Calculated properties

PbTiN₂ [R3̄m, No. 166], external pressure of 15 GPa | DFT-r2SCAN | theoretical band gap: 0.00 eV
Sr₂RuSnO₆ [I4/m, No. 87], (100) in-plane biaxial strain of +1% | DFT-PBE (remark: not the ground state) | theoretical band gap: 0.00 eV
24R-SiC [R3m], +1% biaxial strain in the (0001) plane | DFT-PBEsol | theoretical band gap: 1.55 eV; vs lab value: unstrained SiC (24R, R3m): band gap = 2.73 eV (indirect, exciton energy gap (exciton binding energy not added), low temperature, optical absorption and luminescence)
ordered Ta₀.₅Nb₀.₅Mo [P2/m, No. 10], ε_[100] = +1.2%, uniaxial | DFT-PBEsol | theoretical band gap: 0.00 eV
SbMnO₃ [I4mm, No. 107] | HSEsol (remark: doubtful: the step to a band edge, which was taken from another method's bands, may not hold here) | theoretical band gap: 1.90 eV
Na₂YAuCl₆ [Fm3̄m, No. 225] | DFT-PBE | theoretical band gap: 1.85 eV
AlB₂N₂P [Cm, No. 8], ε_[001] = -0.5%, uniaxial | HSE06@PBE | theoretical band gap: 1.62 eV
NaBiS2 [R-3m] | DFT (LDA) | theoretical band gap: 1.39 eV; vs lab value: NaBiS2 (alloy, Fm-3m): band gap = 1.4 eV (nanostructure, optical absorption)
ordered CdSe₀.₅Te₀.₅ [P3m1, No. 156] | TPSS | theoretical band gap: 0.48 eV
PHF₂ [P2₁2₁2₁, No. 19] | r²SCAN+D3(BJ) | theoretical band gap: 3.40 eV
SnPtS₄ [P3̄m1, No. 164], (0001) in-plane biaxial strain of +2% | DFT-HSE06 | theoretical band gap: 0.99 eV
silicon | HSE06@PBE | theoretical band gap: 1.13 eV; vs lab value: band gap = 1.11 eV (cubic)
sodium niobate [R3m, No. 160] | DFT-HSE06 | theoretical band gap: 3.80 eV; vs lab value: NaNbO3 (Pbcm): band gap = 3.4 eV (photoconductivity)
ZrMoN₂ [C2/m, No. 12], (001) in-plane biaxial strain of -1.6% | DFT (LDA) | theoretical band gap: 0.00 eV
PbGa4Te7 [P-3m1], -1.5% biaxial strain in the (0001) plane | PBE+D3(BJ) | theoretical band gap: 0.00 eV
Sn₂HfGeSi₂N₈ [Cm, No. 8], ε_[001] = -1.6%, uniaxial | DFT-PBEsol | theoretical band gap: 1.06 eV
Nb₂MoReSeS₇, isolated sheet, biaxially strained in plane by -1.5% | DFT-PBEsol | theoretical band gap: 0.00 eV
perovskite strontium chromite | optB88-vdW | theoretical band gap: 0.00 eV
ordered Ge₀.₁₂₅Si₀.₈₇₅ [P4̄m2, No. 115] | HSE06@PBE | theoretical band gap: 1.07 eV
ideal beta-cristobalite germanium dioxide | GW (G0W0 from PBE) | theoretical band gap: 5.89 eV; vs lab value: GeO2 (amorphous): optical gap = 5.6 eV (absorption edge, fused glass)
Si₇C [P3m1, No. 156], ε_[112̄0] = +0.8%, uniaxial | GFN1-xTB (tight binding) | theoretical band gap: 0.00 eV
K2NiF4-type strontium orthostannate [I4/mmm, No. 139], (110) in-plane biaxial strain of +1.6% | HSE06@PBE | theoretical band gap: 4.28 eV; vs lab value: unstrained Sr2SnO4 (Cmce): optical gap = 4.6 eV (roughly, at an unstated temperature, by optical absorption)
ordered SnSe₀.₅Te₀.₅ [R3̄m, No. 166], [11̄00], [0001] shear strain component = +6.75% | rSCAN | theoretical band gap: 0.00 eV
TaVN₂ [P3m1, No. 156], ε_[0001] = -2%, uniaxial | WC | theoretical band gap: 0.00 eV
ordered YIn₀.₅Ga₀.₅Se₃ [P3̄m1, No. 164] | optB88-vdW | theoretical band gap: 0.00 eV
ordered Ge₀.₇₅Si₀.₂₅ [P3m1, No. 156] | DFT-HSE06 | theoretical band gap: 0.53 eV
Mn₄Ni₃Pd [Im3̄m, No. 229], cell parameters taken from Mn₄Zn₃Pd | AM05 | theoretical band gap: 0.00 eV
ordered Zr₀.₂₅Ti₀.₇₅O₂ [C222, No. 21], ε_[001] = +2%, uniaxial | GFN1-xTB (tight binding) | theoretical band gap: 1.70 eV
Mo2S2SeTe [P3m1], +2% uniaxial strain along [11-20] | GW (G0W0 from PBE) | theoretical band gap: 0.64 eV
CuBiCl₄ [C2/m, No. 12] | optB88-vdW | theoretical band gap: 0.67 eV
ordered Ge₀.₅Si₀.₅O₂ [Cmmm, No. 65] | WC | theoretical band gap: 3.08 eV
FeB-type TiSi [Pnma], -3.6% uniaxial strain along [010] | DFT (LDA) | theoretical band gap: 0.00 eV; vs lab value: unstrained TiSi (Pnma): band gap = 0 eV (metallic, no gap)